Computed values

Calculations on Cd₄Au₃Rh in P4/mmm, no. 123 with DFT-LDA yield a volume of 17.1 Å³/atom. With r2SCAN meta-GGA, we obtain for Ce₂SbON in P4₂/mmc, no. 131 a volume of 20.1 Å³/atom. With r2SCAN+rVV10, we obtain for demicheleite-(I) (bismuth sulfoiodide) a volume of 30.9 Å³/atom. Experiment gives BiSI (Pnma) a volume of 29.62 Å³/atom (diffraction). With r2SCAN meta-GGA, we obtain for Pb₃Y₄Si in Amm2, no. 38 a volume of 27.3 Å³/atom.